Calculated properties

According to DFT (PBEsol), BiAgZn2O4 [#26] ((001) biaxial strain, ε = +3%) has a density of states within about 0.4 eV of the Fermi level of 0.324 states/eV per atom, an energy relative to the unstrained cell of 12.02 meV/atom and a mean in-plane stress, positive in tension of 4.710 GPa. At the DFT (PBEsol) level, BaCaF2Cl2 [R3m] shows a mean electron mass of 0.48 m_e. According to vdW-DF, ordered In0.5Sc0.5N [#156] has a computed band gap of 0.7 eV. At the DFT (LDA) level, In2Ag2SSe3 [#5] shows a density of 5.805 g/cm³, a mean distance to the nearest neighbour of 2.503 Å, a lattice constant a of 13.01 Å, a lattice constant b of 5.949 Å, a lattice constant c of 5.903 Å and a β of the conventional cell of 116.6 °. According to PW91, tungsten digermanide [#139] (under 3 GPa pressure) has a volume of 15 Å³/atom. At the DFT (PBEsol) level, ordered InP0.375As0.625 [#38] (Amm2 ordering, 54% unlike pairs) shows a volume of 27 Å³/atom. At the DFT (PBE) level, HfZr3O8 [P-4m2] (-3% biaxial strain in the (001) plane) shows a computed smallest direct gap of 4.341 eV. According to DFT (PBE), L12 Co3Ti has a net moment of 0.7 μB/atom. At the DFT (PBE) level, ordered Hf0.5Zr0.5N [#156] shows a density of states within about 0.4 eV of the Fermi level of 0.263 states/eV per atom. At the DFT (PBEsol) level, NiPdGeSi [#31] (+1.6% biaxial strain parallel to (001), zero out-of-plane strain) shows a density of states within about 0.2 eV of the Fermi level of 0.267 states/eV per atom, an energy relative to the unstrained cell of 7.624 meV/atom and a mean in-plane stress, positive in tension of 5.406 GPa. According to PET-OMat-S (machine-learned potential), copper thiogallate [#123] has a volume of 16 Å³/atom. In the lab, CuGaS2 (I-42d) shows a volume of 18.72 Å³/atom (diffraction). At the DFT (PBEsol) level, 2H-gallium(III) antimonide (-1.5% axial strain in the [11-20] direction) shows a lattice constant a of 4.308 Å, a lattice constant c of 7.117 Å, a density of 5.618 g/cm³, a mean distance to the nearest neighbour of 2.632 Å, a shortest distance from Ga to its first shell of neighbours of 2.632 Å and a longest distance from Ga to its first shell of neighbours of 2.653 Å. In experiments on unstrained GaSb (F-43m), the density is 5.62 g/cm³ (298 K). According to PET-OMat-S (machine-learned potential), Hf2WNbO8 [#8] (remark: doubtful: it relaxed to a cell whose proportions differ from the given one's by over 8%) has a volume of 14 Å³/atom. According to DFT (r2SCAN), Ni2SrAs2 [#139] has a lowest optical phonon at the zone centre (negative if imaginary) of -36.95 cm⁻¹. At the MACE-MPA-0 (machine-learned potential) level, Ir3RuO8 [#148] shows a bulk modulus of 264 GPa. At the PBE+D3(BJ) level, Re2S3Se [P3m1] shows a lowest optical phonon at the zone centre (negative if imaginary) of 28.67 cm⁻¹. At the GFN1-xTB (tight binding) level, ordered In0.75Al0.25P [#156] shows an elastic constant C44 of 21.12 GPa. At the PET-OMat-S (machine-learned potential) level, Ni2Co3Mn3N2 [#99] (remark: without LO-TO splitting) shows a top optical phonon of 669 cm-1. According to DFT (PBE), Zr2N2O [#11] (P21/m starting geometry) has a lattice constant a of 4.322 Å, a lattice constant b of 3.478 Å, a lattice constant c of 8.751 Å, a density of 5.819 g/cm³, a mean distance to the nearest neighbour of 2.089 Å and a β of the conventional cell of 100.6 °. At the DFT (PBEsol) level, AlGa2As3 [#44] ((001) biaxial strain, ε = +0.8%) shows an energy relative to the unstrained cell of 0.943 meV/atom and a mean in-plane stress, positive in tension of 0.864 GPa. At the DFT (PBE) level, Ti2ZrHfO8 [#119] shows a lattice constant a of 6.826 Å, a lattice constant c of 6.417 Å, a density of 5.482 g/cm³ and a mean distance to the nearest neighbour of 1.860 Å. At the DFT (PBEsol) level, SnBiAu2 [#187] shows a density of states within about 0.2 eV of the Fermi level of 0.451 states/eV per atom, a shear modulus (Hill average) of 21.33 GPa, a Young's modulus (Hill average) of 59.29 GPa, an elastic constant C11 of 108.9 GPa, an elastic constant C12 of 82.09 GPa and an elastic constant C13 of 68.34 GPa. According to PET-MAD-S 1.6 (machine-learned potential), Al4ScBN6 [#8] (under 3 GPa pressure) has a volume of 10 Å³/atom. According to GW (G₀W₀@PBE), anhydrous magnesium chloride [#63] has a computed band gap of 6.4 eV. In experiments on MgCl2 (R-3m), the band gap is 7.5 eV (estimated from Cl K X-ray emission and absorption spectra). At the DFT (PBE) level, Cd4Sb6ICl [C2] shows a volume of 35 Å³/atom. According to DFT (r2SCAN), spinel iron(II) orthogermanate has a density of states within about 0.4 eV of the Fermi level of 0.370 states/eV per atom, a spin polarisation near the Fermi level of -98.84 % and a largest spin moment on one atom of 3.636 μB. As measured, it has an ordered moment of 3 μB (for Fe, give or take 0.1, in a non-coplanar order with six propagation vectors, by neutron diffraction, on a single crystal). According to PET-OMat-S (machine-learned potential), Al2InScN4 [#121] has an energy relative to the I-4 order of 34.81 meV/atom. According to DFT (PBEsol), Fe2CoNi [P4/mmm] has a density of states within about 0.4 eV of the Fermi level of 1.156 states/eV per atom, a spin polarisation near the Fermi level of -17.25 % and a largest spin moment on one atom of 2.567 μB. According to HSE06@PBE, alpha-Si3N4 [P31c] has a computed band gap of 6.1 eV. Experiment gives Si3N4 (P31c) an optical gap of 5.6 eV (powder, diffuse reflectance edge). According to optB88-vdW, Al2B4N5P [P3m1] (remark: doubtful: it includes the strain energy of another functional's geometry) has an energy of formation of -0.9 eV/atom. According to DFT (PBEsol), CdSnSeTe [P3m1] has a volume of 32 Å³/atom. At the DFT (PBE) level, indium trifluoride [#221] (at the lattice parameters of ScF3) shows a Poisson's ratio (Hill average) of 0.370.